LuFe4Al8 (I4/mmm): theory against experiment

Lattice constant a: calculated: r2SCAN 8.658 Å; PBEsol 8.566 Å; PBE 8.653 Å | measured: 8.726 Å (diffraction); 8.687 Å (CeMn4Al8 type)
Lattice constant c: calculated: PBE 5.011 Å; r2SCAN 4.979 Å; PBEsol 4.957 Å | measured: 5.044 Å (diffraction)
Volume: calculated: PBE 14.41 Å³/atom; r2SCAN 14.36 Å³/atom | measured: 14.77 Å³/atom (diffraction)